DFT results

Crystal, Symmetry, Case, Method, Remark, Result, experiment
Zn2SnO3, Cm, -, GGA-PBEsol, -, V/N 14.6 Å^3/atom, -
CdHg2Zn2S5, Imm2, +1.5% biaxial strain in the (010) plane, r²SCAN, -, CBM effective mass 0.12 m₀, -
NbTaLi2O6, R-3, +1% axial strain along [11-20] at fixed cross-section, HSE06@PBE, -, calculated band gap Eg 4.78 eV, -
Sn3GeTe3Se, R3m, -1% biaxial strain in the (0001) plane, GGA-PBE, -, V/N 31.3 Å^3/atom, -
WCrN2, Pmm2, applied [010]–[001] shear of +3%, PET-OMAD-S (machine-learned potential), -, ΔE vs. the undeformed cell 3.991 meV/atom; shear stress 5.003 GPa, -
Zn3MgS2Se2, P3m1, at 8 GPa, GW (G0W0@PBE), -, calculated band gap Eg 3.36 eV, -
WRuC, R3m, -, WC, -, density of states within about 0.2 eV of the Fermi energy 0.611 states/eV per atom; ⟨vF⟩ 3.394 10⁵ m/s, -
PdCoSi2, P21, -, PET-OMat-S (machine-learned potential), without LO-TO splitting, maximum zone-center phonon frequency (no LO-TO splitting) 353 cm-1, -
Zn3SSe2, Cmc21, -, GGA-PBEsol, -, V/N 21.2 Å^3/atom, -
Na3CaBiSe4, P-43m, -, GGA-PBEsol, -, VRH Poisson's ratio 0.411; longitudinal wave speed cL in a polycrystal 3.334 km s⁻¹; transverse elastic wave velocity in the polycrystal 1.293 km s⁻¹; Debye temperature ΘD from the average sound velocity 138.3 K, -
TiAlGeN, P-6m2, (0001)-plane biaxial strain: -2%, rev-vdW-DF2, "doubtful: the k-mesh, or the interpolation on it, may be too coarse", density of states within about 0.2 eV of the Fermi energy 0.333 states/eV per atom, -
YLuSi2O7, C2, +1.6% biaxial strain in the (001) plane, PET-OMAD-S (machine-learned potential), -, V/N 13.0 Å^3/atom, -
Fe2MnGe, Fm-3m, -, r²SCAN, -, calculated band gap Eg 0.00 eV, -
delta-AuSn, P63/mmc, +1% uniaxial strain along [11-20], PET-MAD-S 1.6 (machine-learned potential), -, ΔE vs. the undeformed cell 0.405 meV/atom; uniaxial normal stress (compression negative) 0.575 GPa, -
In3Y2N5, R-3m, -, MACE-MPA-0 (machine-learned potential), -, lowest zone-centre optic mode frequency (negative when imaginary) 58.44 cm-1, -
AlIn3P4, Pmm2, in the unit cell of In3AlAs4, GGA-PBEsol, -, bulk elastic modulus 42 GPa, -
cubic Laves phase Rh2Y, -, (001)-plane biaxial strain: -2.25%, GGA-PBEsol, -, V/N 16.9 Å^3/atom, unstrained Rh2Y (Fd-3m): volume 17.49 Å³/atom (diffraction)
AlPO4, P63mc, +1.2% biaxial strain in the (0001) plane, PET-OMAD-S (machine-learned potential), -, ΔE vs. the undeformed cell 3.244 meV/atom; ⟨σ∥⟩ (tension positive) 2.439 GPa, -
Ge2SSe3, C2, -, r²SCAN, -, CBM effective mass 0.82 m₀, -
AlHf4N3, P63/mmc, -, PET-MAD-S 1.6 (machine-learned potential), -, G_VRH 120.9 GPa; isotropic Young's modulus in the Voigt–Reuss–Hill (VRH) scheme 296.0 GPa; elastic modulus C11 329.5 GPa; elastic modulus C12 94.76 GPa; elastic modulus C13 120.6 GPa; elastic modulus C33 277.6 GPa, -
NbMnS4, P-6m2, -, r²SCAN, not the ground state, density of states within about 0.2 eV of the Fermi energy 0.385 states/eV per atom; spin polarisation near the Fermi level -15.40 %; largest single-site spin moment (m_max) 3.142 Bohr magnetons, -
tetragonal Ruddlesden-Popper Hf2Sr3O7, I4/mmm, [110] axis strained uniaxially by +2%, GGA-PBEsol, -, average transverse strain -0.550 %, -
Nb4AsP3, P1, -, DFT-LDA, -, energy relative to the C2 ordering -3.764 meV/atom, -
Sn2InCuO6, Pmm2, -, GGA-PBEsol, -, longest Sn–neighbour distance in the first coordination sphere 2.103 Å, -